{"compound": "hexagonal Rb2Na(20-21) slab", "space_group": "P63/mmc", "method": "r2SCAN+rVV10", "surface energy [J/m^2]": 0.08}
{"compound": "rhombohedral BaScHf2N4", "space_group": "R-3m", "method": "r²SCAN", "compression modulus [GPa]": 182}
{"compound": "trigonal CaBe2As2", "space_group": "P-3m1", "method": "r2SCAN+rVV10", "mass density [g cm⁻³]": 3.95, "energy relative to competing phases [meV per atom]": -116, "E_coh [eV/atom]": 3.99}
{"compound": "Cu16Se3S5", "space_group": "P1", "method": "HSE", "calculated energy gap [eV]": 0.81}
{"compound": "ZrSn2", "space_group": "Fddd", "system": "(311) surface", "method": "r²SCAN", "remark": "on (311), nearest to Zr", "r2SCAN energy of H2 fragments coadsorbed on neighboring sites [eV]": -0.03}
{"compound": "trigonal Sc2TeO6", "space_group": "P321", "method": "derived from HSE06, and from the study of self-trapping (r2SCAN, with the carrier's self-interaction removed), with any spin-orbit correction", "calculated bandgap with any SOC correction, minus the depth of the hole polaron level [eV]": 3.05}
{"compound": "monoclinic Li2SbF5", "space_group": "Cm", "method": "r²SCAN", "net spin moment [μ_B/atom]": 0.00}
{"compound": "rhombohedral Sc2Te2Se", "space_group": "R-3m", "method": "HSE", "calculated smallest valence-to-conduction band separation at the same k-point [eV]": 1.84, "calculated fundamental gap including spin–orbit effects [eV]": 0.69}
{"compound": "RbNdMo2O8", "space_group": "Pbcn", "method": "r²SCAN", "cell volume per atom [Å^3/atom]": 17.0, "measured": "volume 16.66 Å³/atom (diffraction)"}
{"compound": "Hf2Te", "space_group": "C2/m", "method": "r²SCAN", "ΔE_f [eV/atom]": -0.56}
{"compound": "YWN3", "space_group": "Iba2", "method": "r²SCAN", "mass density [g cm⁻³]": 7.79, "energy relative to competing phases [meV per atom]": 51, "E_coh [eV/atom]": 6.46}
{"compound": "tetragonal Rh7AsP3", "space_group": "I4/mmm", "method": "r2SCAN, with faces that a learned potential relaxed and DFT didn't", "energy of formation of a 5 nm nanocrystal based on surface slabs optimised with an ML potential instead of DFT [eV/atom]": -0.576}